Simulation summary

crystal, symmetry, case, method, remark, result, expt.
orthorhombic WVO5, "Pmn21, No. 31", "(001) plane strained biaxially by +2.4%, remaining dimensions unchanged", r2SCAN meta-GGA, -, maximum local spin moment 0.968 μ_B; E_strained − E_unstrained 12.44 meV per atom; ⟨σ∥⟩ (tension positive) 6.359 GPa, -
trigonal ordered Cd0.5Zn0.5S, "P3m1, No. 156", "(0001) plane strained biaxially by +4.5%, remaining dimensions unchanged", Stillinger-Weber (force field), -, E_strained − E_unstrained 50.20 meV per atom; ⟨σ∥⟩ (tension positive) 7.436 GPa, -
monoclinic PtCrS4, "P2/m, No. 10", uniaxial strain ∥ [001]: +1.5%, rev-vdW-DF2, -, volume per atom 18 Å³/atom, -
tetragonal ordered Mg0.5Zn0.5O, "I41/amd, No. 141", uniaxial strain ∥ [100]: +0.5%, DFT (PBEsol), -, E_strained − E_unstrained 0.119 meV per atom; uniaxial normal stress (compression negative) 0.959 GPa, -
orthorhombic NiPd5Ge3, "Amm2, No. 38", ε_biax = -2.4% in the (001) plane, TPSS, -, density of states within about 0.2 eV of the Fermi energy 0.237 states/eV per atom; E_strained − E_unstrained 9.733 meV per atom; ⟨σ∥⟩ (tension positive) -4.487 GPa, -
cubic ordered Si0.5Sn0.5, "F-43m, No. 216", -, PBE0@PBE, -, calculated Eg^dir 1.947 eV, -
tetragonal Pd2Pt, "I4/mmm, No. 139", uniaxial strain ∥ [100]: +2%, EAM (force field), -, E_strained − E_unstrained 3.080 meV per atom; uniaxial normal stress (compression negative) 3.210 GPa, -
tetragonal ordered Cs0.5Rb0.5Cl, "P4/mmm, No. 123", ε_biax = +1% in the (001) plane, DFT (PBE), doubtful, hole eff. mass (directional harmonic avg.) 1.721 m_0, -
orthorhombic ordered Ge0.25Si0.75O2, "Pmmm, No. 47", P = 5 GPa, PET-OMAD-S (machine-learned potential), -, volume per atom 8 Å³/atom, -
tetragonal Zr2CN, "P4/mmm, No. 123", -, revPBE, -, density of states within about 0.2 eV of the Fermi energy 0.249 states/eV per atom; ⟨vF⟩ 8.016 10⁵ m/s, -
WS2, -, "sheet, +1% biaxial strain in its plane", DFT (PBEsol), -, "E_strained − E_unstrained 2.998 meV per atom; average in-plane stress σ2D (+ tensile, − compressive) 1.796 N/m", -
monoclinic SnSi2, "C2/m, No. 12", uniaxial strain ∥ [001]: +2%, DFT (PBE), -, volume per atom 25 Å³/atom, -
rhombohedral ordered In0.6Ga0.4P, "R3m, No. 160", -, DFT-LDA, -, calculated Eg^dir 0.508 eV, -
cubic FeV4S8, "F-43m, No. 216", -, r2SCAN meta-GGA, -, density of states within about 0.4 eV of the Fermi energy 0.358 states/eV per atom; spin polarisation in the vicinity of the Fermi level -43.48 %; maximum local spin moment 3.572 μ_B, -
Cd3Ga2SnO8, Cm, "+2% biaxial strain in the (100) plane, other dimensions held", DFT (PBE), -, E_strained − E_unstrained 8.251 meV per atom; ⟨σ∥⟩ (tension positive) 4.998 GPa, -
SnGeSeTe, Pm, -, HSE06@PBE, -, calculated Eg^dir 0.962 eV, -
cubic antiperovskite Li3OCl, -, "(111) plane strained biaxially by +2.25%, remaining dimensions unchanged", DFT (PBEsol), -, static relative permittivity 18, -
tetragonal ZnCaO2, "P-4m2, No. 115", ε_biax = +0.75% in the (001) plane, DFT (PBEsol), -, a-axis lattice constant 3.848 Å; lattice constant c 3.472 Å; ρ 4.440 g/cm³; mean distance to the closest neighbouring atom 2.067 Å; minimum first-shell coordination distance d_min of O 2.004 Å; d_max from O to its first coordination shell 2.255 Å, -
Sn2CSi5, Cmm2, -0.75% uniaxial strain along [010], DFT (PBEsol), -, volume per atom 20 Å³/atom, -
RuSe2, Pa-3, -, DFT (PBE), -, "ρ 7.970 g/cm³; mean distance to the closest neighbouring atom 2.495 Å; a-axis lattice constant 5.999 Å; ⟨dNN⟩ (Se site, 4-fold coordination) 2.499 Å", "density = 8.25 g/cm³ (pyrite), a = 5.934 Å (pyrite)"
rhombohedral Sn2Pb2S3Se, "R3m, No. 160", -, PET-MAD-S 1.6 (machine-learned potential), without LO-TO splitting, top zone-centre optical mode 241 1/cm, -
monoclinic Ni3CoGe2Si2, "Pm, No. 6", -, DFT (PBEsol), -, "⟨dNN⟩ (Co site, 10-fold coordination) 2.492 Å", -
CuPt-type GaAs0.5Sb0.5, -, "Pm ordered phase, 50% dissimilar pairs", revPBE+D3(BJ), doubtful: it includes the strain energy of another functional's geometry, total energy with respect to the R3m-ordered phase -0.103 meV per atom, -
trigonal ordered In0.25Ga0.75S, "P3m1, No. 156", uniaxial strain ∥ [1-100]: +3%, HSE06@PBE, -, calculated Eg^dir 1.728 eV, -
α-Si3N4, -, ε_biax = -1% in the (0001) plane, DFT (PBEsol), -, volume per atom 10 Å³/atom, unstrained Si3N4 (P31c): volume = 10.49 Å³/atom (diffraction)
SnSrTi2O6, Amm2, -, DFT (PBE), doubtful, hole eff. mass (directional harmonic avg.) 1.153 m_0, -
Pb3HfSn2O9, Cmmm, -, MACE-MPA-0 (machine-learned potential), -, volume per atom 14 Å³/atom, -
orthorhombic GeSiCSn, "Pmm2, No. 25", P = 16 GPa, DFT (PBE), -, a-axis lattice constant 3.118 Å; unit cell dimension b 3.879 Å; lattice constant c 5.321 Å; ρ 5.973 g/cm³; mean distance to the closest neighbouring atom 2.047 Å; minimum first-shell coordination distance d_min of Ge 2.310 Å, -
rhombohedral ordered Sn0.25Si0.25Ge0.5, "R3m, No. 160", uniaxial strain ∥ [0001]: +2.4%, DFT (PBEsol), -, density of states within about 0.2 eV of the Fermi energy 0.080 states/eV per atom; E_strained − E_unstrained 5.439 meV per atom; uniaxial normal stress (compression negative) 2.767 GPa, -
strontiofluorite (SrF2), -, ε_biax = +1.6% in the (110) plane, DFT-LDA, -, calculated Eg^dir 6.907 eV, -
BAlNSb, Pmm2, at 3 GPa, DFT-LDA, -, density of states within about 0.2 eV of the Fermi energy 0.223 states/eV per atom; ⟨vF⟩ 7.621 10⁵ m/s, -
orthorhombic NbHf2ScO8, "Cmm2, No. 35", -, MACE-MPA-0 (machine-learned potential), -, min. optical phonon freq. at Γ (imag. as negative) 61.16 1/cm, -